Calculated properties

Within BEEF-vdW, orthorhombic RuAu3 in Cmmm (keeping the RuRh3 lattice) is found to have an electronic DOS in a window of about ±0.2 eV centered on the Fermi energy of 0.819 states/eV per atom and a mean magnitude of the group velocity on the Fermi surface of 3.755 10⁵ m/s.

Within DFT-HSE06, rhombohedral SrMg2Sb2O8 in R-3 (remark: doubtful: it includes the strain energy of another functional's geometry) is found to have an E_f of -2.00 eV/atom.

monoclinic BeZn3Te2S2 in C2 was studied in MACE-MPA-0 (machine-learned potential), where its polycrystalline shear wave velocity equals 2.500 km s⁻¹ and its θD from elastic constants equals 292.0 K.

Within rVV10, KHgInBr6 in P312 is found to have a calculated direct gap Eg,dir of 1.979 eV.

Within DFT-PBEsol, cubic MgTi3N in Pm-3m is found to have an electron-phonon coupling parameter of 0.275 and an electron mean free path λ (300 K) of 4.847 nm.

Na4Br3F in Pm-3m was studied in PET-MAD-S 1.6 (machine-learned potential), where its θD from elastic constants equals 248.4 K.

Within DFT-r2SCAN, rhombohedral NaZnTeH in R-3m is found to have an E_f of -0.55 eV/atom.

tetragonal CoNiZn2 in P4/mmm was studied in DFT-HSE06, where its net magnetic moment μ equals 0.39 μB per atom.

trigonal GaGeIO6 in P312 was studied in DFT-HSE06, where its calculated direct gap Eg,dir equals 2.490 eV.

orthorhombic TiNbCN in Pmma was studied in DFT-PBEsol, where its θD from elastic constants equals 722.9 K.

Within DFT-r2SCAN, cubic AgIn2 in Fm-3m is found to have a mass per unit volume of 7.745 g cm⁻³, a mean nearest-neighbour distance of 2.864 Å, a unit-cell edge length a of 6.615 Å and a mean distance between the silver site and the 8 closest atoms of 2.864 Å.

Experiment gives Sn (Fd-3m) a volume of 34.19 Å³/atom (diffraction). Within PET-MAD-S 1.6 (machine-learned potential), α-Sn is found to have a volume of 35.6 Å^3/atom.